{"formula": "BiIBrCl", "sg": "Pnma", "xc": "r2SCAN+D4", "net magnetic moment μ [μB/atom]": 0.00}
{"formula": "AgMgF3", "sg": "R-3c", "xc": "r2SCAN meta-GGA", "volume [Å³/atom]": 11.9}
{"formula": "YC2", "sg": "No. 12", "xc": "r2SCAN meta-GGA", "volume [Å³/atom]": 13.1, "experiment": "YC2 (I4/mmm): volume = 13.95 Å³/atom (diffraction)"}
{"formula": "BiTlO2", "sg": "No. 6", "xc": "r2SCAN meta-GGA", "volume [Å³/atom]": 21.1}
{"formula": "Mo4SiP", "sg": "P4/mcc", "xc": "linear response in PBEsol", "electron-phonon coupling constant λ": 0.61}
{"formula": "Y2CaS3", "sg": "No. 164", "xc": "r2SCAN meta-GGA", "net magnetic moment μ [μB/atom]": 0.00}
{"formula": "AlPt2", "sg": "No. 62", "xc": "r2SCAN+rVV10", "⟨σ_abs⟩/V over the 700–1350 nm band for a small sphere in H₂O [μm² per μm³]": 4.2, "⟨σ_abs⟩/V over the 400–700 nm band for a small sphere in H₂O [μm² per μm³]": 15.7}
{"formula": "LiRh2Sn", "sg": "Fm-3m", "xc": "r2SCAN meta-GGA", "ΔEf [eV atom⁻¹]": -0.58}
{"formula": "InAuMg", "sg": "No. 62", "xc": "r2SCAN meta-GGA", "width of the photon-energy interval showing hyperbolic behaviour [eV]": 0.00, "C* value in CIELAB colour space": 4, "lightness in CIE L*a*b* colour space": 85, "a* (redness/greenness)": -4, "b* component in CIE L*a*b* color space": -1, "lowest principal plasma energy [eV]": 4.68}
{"formula": "TaCoTe2", "sg": "No. 156", "xc": "r2SCAN+rVV10", "calculated band gap Eg [eV]": 0.53}
{"formula": "ordered Sr0.5Ca0.5NbO3", "sg": "No. 31", "xc": "r2SCAN meta-GGA", "net magnetic moment μ [μB/atom]": 0.00}
{"formula": "BiTeI", "sg": "P3m1", "xc": "r2SCAN+D4", "volumetric mass density [g/cc]": 6.57, "E_compound − E_competing phases [meV atom⁻¹]": -31, "experiment": "density = 6.91 g/cm³ (experimental density)"}
{"formula": "InCdRh2", "sg": "No. 166", "xc": "r2SCAN meta-GGA", "ΔEf [eV atom⁻¹]": -0.38}
{"formula": "TaB", "sg": "No. 63", "xc": "PBEsol, fully quasi-harmonic", "average linear CTE at 300 K from full quasi-harmonic PBEsol calculations [×10⁻⁶ K⁻¹]": 4.9}
{"formula": "Ga7Pt3", "sg": "No. 229", "xc": "r2SCAN, for the best-conducting or the mean polarisation", "remark": "above a zero of ε1 at 1.71 eV that is too damped to count", "lowest plasmon resonance energy (max-conductivity or avg. polarization) [eV]": 14.89}
{"formula": "LiSbO3", "sg": "No. 161", "xc": "r2SCAN meta-GGA", "electronic dielectric permittivity εel (r2SCAN meta-GGA)": 3.92}
{"formula": "Ce2NaN3", "sg": "No. 71", "xc": "r2SCAN meta-GGA", "remark": "without LO-TO splitting", "highest phonon wavenumber at q = 0 (without LO–TO splitting) [cm-1]": 501}
{"formula": "PbFCl-type CaBrF", "xc": "G0W0@r2SCAN (with r2SCAN's spin-orbit coupling added)", "calculated G0W0+SOC direct band gap [eV]": 8.01, "lowest direct bandgap relative to the fundamental bandgap (one-shot GW with spin-orbit interaction) [eV]": 0.00}
{"formula": "NiAs-type SnIr", "sg": "No. 194", "xc": "r2SCAN meta-GGA", "net magnetic moment μ [μB/atom]": 0.00}
{"formula": "BaCl3", "sg": "No. 194", "xc": "DFT-LDA", "inverse absorption coefficient α⁻¹ at 30.4 nm from time-dependent density functional theory [nm]": 98.9, "inverse absorption coefficient α⁻¹ at 58.4 nm from time-dependent density functional theory [nm]": 6.0, "TD-DFT reflectivity R at λ = 30.4 nm [%]": 0.62, "TD-DFT reflectivity R at λ = 58.4 nm [%]": 24.7, "optical penetration depth at 30.4 nm divided by that at 58.4 nm": 16.6}
{"formula": "HgNa2S2", "sg": "No. 58", "xc": "HSE06 hybrid DFT", "calculated minimum direct band gap [eV]": 2.85}
{"formula": "InPt2Sb", "sg": "No. 164", "xc": "r2SCAN meta-GGA", "volume [Å³/atom]": 20.5}
{"formula": "LiTi2B2H2", "sg": "R-3m", "xc": "DFT (PBEsol)", "volume [Å³/atom]": 8.8}
{"formula": "Cr2HgO4", "sg": "No. 227", "xc": "r2SCAN+U", "maximum atomic magnetic moment μ_max [μ_B]": 2.50, "μ0M [T]": 0.85, "energetic preference for ferromagnetism over the lowest-lying alternative ordering [meV per magnetic atom]": 3, "experiment": "ordered moment = 1.74 μB (for Cr, assuming a single magnetic phase, at a low temperature, by neutron diffraction, on a polycrystal)"}